NbW2Mo3 (space group Cmm2) by revPBE => density of states within about 0.2 eV of the Fermi level 0.494 states/eV per atom
rutile titania (space group P4₂/mnm), +1% equibiaxial strain in (001) by GGA-PBEsol => strain normal to the (001) plane -0.619 %
ZrSSe (space group P6̄m2) by PBE+D3(BJ) (remark: doubtful) => density of states within about 0.2 eV of the Fermi level 0.217 states/eV per atom
2H-WSe2 (space group P63/mmc) by DFT-LDA => volume 19.5 Å³/atom; vs measured: volume = 20.26 Å³/atom (diffraction)
Fe₂Sr₂OS₂F₂ (space group I4/mmm), AFM, alternating (101) planes by GGA-PBEsol => net magnetic moment 0.00 μB/atom
zinc blende cadmium(II) telluride, -1.2% equibiaxial strain in (001) by GGA-PBE => density 5.545 g/cm³, mean distance to the nearest neighbour 2.858 Å, shortest distance from Cd to its first shell of neighbours 2.858 Å, longest distance from Cd to its first shell of neighbours 2.858 Å, strain normal to the (001) plane 1.537 %; vs measured: unstrained CdTe (sphalerite, F-43m): density = 5867 kg/m³
Ag3In4Sb (space group Pm), +1.5% shear strain between [100] and [010] by GGA-PBEsol => mean distance to the nearest neighbour 2.804 Å, shortest distance from Sb to its first shell of neighbours 2.803 Å, longest distance from Sb to its first shell of neighbours 3.003 Å
Hf₂NiAgF₁₁ (space group C2/m) by r²SCAN => net magnetic moment 0.13 μB/atom
YIn4N5 (space group I4/m), +0.75% biaxial strain in the (001) plane by mBJ => mean electron effective mass 0.17 m_e
Ti₇HfSi₈ (space group Pm), -1.5% equibiaxial strain in (001) by PET-OMat-S (machine-learned potential) => volume 15.0 Å³/atom
Sr2CuTl2O6 (space group Cmce), -1.6% uniaxial strain along [010] by MACE-MPA-0 (machine-learned potential) => volume 15.0 Å³/atom
Mn₄MgS₆ (space group R3̄), -1.2% equibiaxial strain in (0001) by GGA-PBEsol => theoretical band gap 0.00 eV
VLiK₂S₄ (space group Fddd), -2% equibiaxial strain in (001) by r2SCAN+rVV10 => mean electron effective mass 1.63 m_e
PtTiSe₂Te₂, ultrathin sheet, uniaxial strain ε_xx = +2%, x ∥ shortest lattice vector by r²SCAN (remark: doubtful) => electron affinity 4.44 eV
W₃V₂N₅ (space group P6̄m2), +1.2% strain applied along the [0001] axis by GGA-PBE => density of states within about 0.2 eV of the Fermi level 0.378 states/eV per atom, energy relative to the unstrained cell 2.724 meV/atom, uniaxial stress, positive in tension 7.958 GPa
FeAgOSe (space group R3m) by GGA-PBE => net magnetic moment 0.91 μB/atom
Sc₂CdS₄ (space group P1) by MACE-MPA-0 (machine-learned potential) => bulk modulus 25 GPa
LuPtSn (space group P-62m), on the lattice of LaPtSn by GGA-PBE => density of states within about 0.2 eV of the Fermi level 0.429 states/eV per atom
K₄P₃I₃ (space group Cm) by GGA-PBE => theoretical smallest direct gap 1.942 eV
delafossite CuAlO2 (space group R-3m) by revPBE => theoretical smallest direct gap 2.649 eV
Ruddlesden-Popper CoLa₂O₄ (space group I4/mmm), ε_biax = +2% in the (110) plane, all other strains zero by GGA-PBE => density of states within about 0.2 eV of the Fermi level 0.466 states/eV per atom, spin polarisation near the Fermi level -66.39 %, largest spin moment on one atom 1.823 μB, energy relative to the unstrained cell 9.701 meV/atom, mean in-plane stress, positive in tension 5.302 GPa; vs measured: unstrained CoLa2O4 (Cmce): ordered moment = 2.9 μB (for Co)
alpha-elemental tin by DFT-LDA => density of states within about 0.2 eV of the Fermi level 0.059 states/eV per atom, shear modulus (Hill average) 23.94 GPa, Young's modulus (Hill average) 61.18 GPa, elastic constant C11 68.20 GPa, elastic constant C12 34.80 GPa, elastic constant C44 30.47 GPa; vs measured: C11 = 69 GPa (cubic, single crystal), C12 = 29 GPa (diamond), C44 = 36.2 GPa (semiconducting form); Sn (body-centred tetragonal, I41/amd): Young's modulus = 55 GPa; Sn (tetragonal, I41/amd): shear modulus = 18.4 GPa
YNbO4 (space group P2/c), +0.8% biaxial strain in the (001) plane by GGA-PBEsol => energy relative to the unstrained cell 1.219 meV/atom, mean in-plane stress, positive in tension 2.158 GPa
InGaAlSb3 (space group Imm2), -1% uniaxial strain along [001] by HSE06@PBE => theoretical smallest direct gap 0.853 eV
Sn₃Ge (space group C2/m), -0.75% strain applied along the [100] axis by GFN1-xTB (tight binding) (remark: doubtful: it relaxed to a cell whose proportions differ from the given one's by over 8%) => uniaxial stress, positive in tension -1.663 GPa
YAgCs₂F₆ (space group Fm3̄m) by DFT-LDA => mean electron effective mass 0.47 m_e
MoWSTe₃ (space group P3m1), -1.2% strain applied along the [11̄00] axis by rVV10 (remark: doubtful: the gap is so narrow that the bands may be inverted) => mean electron effective mass 0.85 m_e
Cd3HgZn2Te6 (space group Cm) by LAK => hole mass (harmonic mean over directions) 0.226 m_e
NiIrDy₂ (space group Fm3̄m) by GGA-PBEsol => density of states within about 0.2 eV of the Fermi level 4.329 states/eV per atom, mean Fermi velocity 0.796 10⁵ m/s, spin polarisation near the Fermi level -89.49 %, largest spin moment on one atom 4.693 μB
InScN₂ (space group R3̄m) by PET-OMAD-S (machine-learned potential) => elastic constant C44 82.30 GPa
cubic palladium diselenide, +2.4% strain applied along the [001] axis by rev-vdW-DF2 => density of states within about 0.4 eV of the Fermi level 0.559 states/eV per atom, energy relative to the unstrained cell 0.918 meV/atom, uniaxial stress, positive in tension 0.615 GPa
AgLiF₂ (space group R3̄m) by GGA-PBE => energy relative to the I-42d structure -34.01 meV/atom